First-principles data

PBEsol run on Mg3H2Cl4 in I4/mmm finished: calculated direct gap E_g,dir = 3.751 eV
PBEsol run on Si₄Ge₃C in P4̄3m, neutral interstitial C (Cᵢ), 32-atom supercell finished: maximum host-atom displacement Δr_max = 0.696 Å
WC run on beta-CaB2H8 in No. 84, zinc on the boron site, 25% Zn (remark: doubtful) finished: net spin magnetization integrated over the cell = 0.197 μB, maximum atom-resolved spin moment = 0.005 μB
HSEsol run on Pb₃S₂Se in Immm, (010) surface, 6.0 Å thin film finished: calculated VBM–CBM gap = 1.96 eV
LDA run on MoW₃S₇Se in P3m1, neutral vacant Se site (Va_Se), vs. pure elements, 48 atoms/cell (remark: doubtful: it includes the strain energy of another functional's geometry) finished: formation enthalpy = 2.83 eV
LDA run on romarchite (tin monoxide), freestanding sheet, layer count 5 finished: cleaving energy = 0.56 J m⁻²
MACE-MPA-0 (machine-learned potential) run on PdPtGe₂ in Pmn2₁, (100) surface, 3.6 Å thin film finished: surface energy per unit area = 0.77 J m⁻²
PET-OMAD-S (machine-learned potential) run on ZnPdTi₂ in P4/mmm (remark: doubtful: it relaxed to a cell whose proportions differ from the given one's by over 8%) finished: formation energy from the elements = -0.36 eV/atom
LDA run on WNbSe₃S in Cm, freestanding sheet, layer count 2 finished: electronic density of states near the Fermi level (within about 0.2 eV) = 0.643 states/eV per atom
HSE06 run on w-boron nitride in P6₃mc finished: calculated direct gap E_g,dir = 9.981 eV [measured: BN (hexagonal (layered), P63/mmc): smallest direct gap = 6.42 eV (film, 300 K, photocurrent excitation spectroscopy)]
r2SCAN+D3(BJ) run on barium monosilicide in Cmcm, (100) surface, 9.9 Å thin film finished: work function = 2.79 eV
LDA run on MgGaInO₄ in R3m, neutral vacant Ga site (Va_Ga), 28-atom supercell finished: average outward relaxation of the first-neighbor shell around the defect = 0.137 Å, maximum host-atom displacement Δr_max = 0.420 Å
HSE06 run on Mo₄S₂Se₃Te₃ in P3m1 finished: calculated energy separation between the highest filled and lowest empty states = 0.054 eV
r2SCAN+D3(BJ) run on Sn₄SSe₇ in C2 (remark: doubtful: it includes the strain energy of another functional's geometry) finished: formation energy from the elements = -0.40 eV/atom
LDA run on SiGe in Pmm2, neutral Ge vacancy (site 4 of 4), 24-atom cell finished: average outward relaxation of the first-neighbor shell around the defect = -0.351 Å, maximum host-atom displacement Δr_max = 0.452 Å
r2SCAN+rVV10 run on lead selenite in P2₁/m, freestanding sheet, 1 monolayer (remark: doubtful) finished: hole effective mass (harmonic mean over directions) = 2.051 m₀